DFT results

Ni3Au3Te8 in R-3m, no. 166, bismuth-for-gold substitution (6-fold site), 1 of 6 replaced by r2SCAN+SOC (remark: doubtful: it includes the strain energy of another functional's geometry) -> substitution energy E_sub 0.59 eV
manganese disulphide (MnS2) in P-3m1, no. 164, ultrathin sheet, 1L by SCAN+rVV10 -> calculated band gap 0.46 eV [measured: bulk MnS2 (Pa-3): band gap = 2.0 eV (approximate value quoted from Zhou et al.)]